GW (G0W0@PBEsol) run on ordered Ga₀.₂₅Al₀.₇₅N [P4̄3m, no. 215], applied [001]–[110] shear of +3.6% finished: computed band gap = 4.63 eV; vs experiment: Ga0.25Al0.75N (alloy, P63mc): band gap = 5.2 eV (film, doped, 295 K, photoluminescence)
HSEsol run on TiGeO₄ [P2₁/c, no. 14], -4.5% [100] uniaxial strain, lateral dimensions fixed finished: computed band gap = 3.32 eV
PBE+SOC run on S (elemental sulfur) [P3₁21, no. 152] finished: computed band gap = 1.97 eV; vs experiment: S (Fddd): band gap = 2.6 eV (300 K)
PBE+D3(BJ) run on W₂Mo₂S₇Se [P3m1, no. 156], biaxially strained by +2% in the (0001) plane finished: computed band gap = 0.26 eV